Computed values

the Nb5Ru6Ta(001) surface [Immm] (12.6 Å film) was studied in HSE06 hybrid DFT, where its density of states within about 0.2 eV of the Fermi level equals 0.606 states/eV per atom.
Within r2SCAN meta-GGA, the HgPb2S3(100) surface [C2/m] (12.0 Å film) is found to have an ionization energy of 4.74 eV.
Measurements on bulk LaNbO4 (monoclinic fergusonite, C2/c) find a band gap of 4.35 eV (powder, UV-vis diffuse reflectance). the LaNbO4(010) surface [P2/c] (11.3 Å film) was studied in HSEsol+SOC, where its calculated band gap equals 5.13 eV.
Within r2SCAN meta-GGA, In at the Hg position (In_Hg) in zinc-blende HgSe (1 in 16) is found to have a lattice constant a of 6.202 Å, a mean distance from the doped site to its 4 nearest neighbours of 2.633 Å and a change in volume per atom of 0.887 %.
Within optB88-vdW, the BIr4Mg2Sc2(101) surface [I4/mmm] (9.4 Å film) is found to have a density of states within about 0.2 eV of the Fermi level of 0.388 states/eV per atom.
Within PET-OMAD-S (machine-learned potential), AlIn2PSb2 [Pm] is found to have a shear modulus (Hill average) of 21.95 GPa, a Young's modulus (Hill average) of 57.49 GPa, a highest zone-centre vibration of the computed cell of 394.0 cm⁻¹, a Poisson's ratio (Hill average) of 0.310, a Vickers hardness (empirical estimate) of 3.315 GPa and a longitudinal speed of sound in a polycrystal of 3.980 km/s.
the Ca2FN(001) surface [Fd-3m] (12.3 Å film) was studied in PBEsol+D3(BJ), where its electron affinity equals 0.49 eV.
Within rSCAN, Al4As3P [Pm-3m] (remark: doubtful) is found to have a density of states within about 0.4 eV of the Fermi level of 0.346 states/eV per atom.
Within TM, the AlInZr2(100) surface [I-4m2] (4.1 Å film) is found to have a work function of 3.81 eV.
Within DFT (PBEsol), Cu4Ge2Se3Te3 [P1] is found to have an energy of formation of -0.12 eV/atom.
Within SevenNet-l3i5 (machine-learned potential), As substituting for Ge in ZrNiGe [P4/nmm] (1 in 8) is found to have a substitution energy of -0.27 eV.
the Au5Hf(010) surface [Cmmm] (6.0 Å film) was studied in HSE06 hybrid DFT (remark: doubtful: it includes the strain energy of another functional's geometry), where its surface energy equals 1.00 J/m2.
Within r2SCAN meta-GGA, Hf at the Ti position (Hf_Ti) in IrTi3Zr2 [R-3m] (1 in 12) is found to have a lattice constant a of 5.616 Å, a lattice constant c of 12.22 Å, a mean distance from the doped site to its 12 nearest neighbours of 2.972 Å and a change in volume per atom of 1.308 %.
Within DFT (PBEsol), Mn at the Fe position (Mn_Fe) in EuFe4P12 [Im-3] (1 in 8) is found to have a density of states within about 0.4 eV of the Fermi level of 0.676 states/eV per atom, a spin polarisation near the Fermi level of 24.55 %, a net spin moment of the cell of 14.46 μB and a largest spin moment on one atom of 6.527 μB.
Pt at the Ni position (Pt_Ni) in a sheet of F6NiSn2 (1 in 4) was studied in LDA+U (remark: doubtful), where its ionization energy equals 6.42 eV.
Within r2SCAN meta-GGA, As4GeHgMgPb [C2] is found to have a lattice constant a of 8.609 Å, a lattice constant b of 11.78 Å, a lattice constant c of 6.089 Å, a density of 6.115 g/cm³, a mean distance to the nearest neighbour of 2.530 Å and a mean distance from Pb to its 4 nearest neighbours of 2.718 Å.
Sb at the Bi position (Sb_Bi) in AsAu2BiCs4 [Amm2] (1 in 4) was studied in SevenNet-l3i5 (machine-learned potential), where its substitution energy equals -0.35 eV.
Within SOGGA, the Al5As2Sb3(11-20) surface [R3m] (4.2 Å film) is found to have an ionization energy of 5.30 eV.
As4CoFe [P2/m] was studied in DFT (PBEsol), where its spin polarisation near the Fermi level equals 15.73 % and its largest spin moment on one atom equals 0.270 μB.
Within HISS, the Co3Pd(100) surface [I4/mmm] (5.4 Å film) (remark: doubtful: the run may have ended in a false, metastable or unconverged electronic or spin state) is found to have a net moment of 1.59 μB/atom.
Within r2SCAN+D3(BJ), BiSb3S2Se2Te2 [Cm] is found to have an energy of formation of -0.29 eV/atom.
Within HISS, AsF6K [C2/m] is found to have a calculated smallest direct gap of 9.616 eV.
The (010) surface of Sc7Rh2Se2 [Imm2] (21.0 Å film) was studied in DFT (PBEsol), where its work function equals 3.88 eV.
Within DFT-LDA, the Ca5S4Se(110) surface [C2/m] (7.6 Å film) (remark: doubtful: it includes the strain energy of another functional's geometry) is found to have a surface energy of 1.15 J/m2.
The (100) surface of LaCo2Ga5 [Immm] (7.9 Å film) was studied in DFT (PBEsol), where its density of states within about 0.2 eV of the Fermi level equals 0.763 states/eV per atom.
A neutral S-site vacancy (V_S) (site 1 of 5) in Cd3Pb3S5Se [P1] (24-atom cell, from the pure elements) was studied in DFT (PBEsol), where its defect formation energy equals 2.43 eV.
the Ga2LaSc2(100) surface [I4/mmm] (6.6 Å film) was studied in r2SCAN+SOC, where its surface energy equals 1.34 J/m2.
Within r2SCAN meta-GGA, a neutral Si-site vacancy (V_Si) in Ca2Ir3Si [R-3m] (24-atom cell) is found to have a density of states within about 0.4 eV of the Fermi level of 0.614 states/eV per atom.
P at the Sn position (P_Sn) in O4SnSr2 [P42/ncm] (1 in 4) was studied in HSE06 hybrid DFT (remark: doubtful), where its net spin moment of the cell equals 0.500 μB and its largest spin moment on one atom equals 0.109 μB.
Within optPBE-vdW, GeIn4S3 [Pmmn] (remark: doubtful: it includes the strain energy of another functional's geometry) is found to have an energy of formation of -0.37 eV/atom.
Within PET-MAD-S 1.6 (machine-learned potential), As2AuBa2Cu [P-6m2] is found to have a bulk modulus of 54 GPa.
Within HSE06 hybrid DFT, a neutral Ta vacancy in TaRu5 [C2/c] (36-atom cell, Ru-rich) (remark: doubtful: it includes the strain energy of another functional's geometry) is found to have a defect formation energy of 3.52 eV.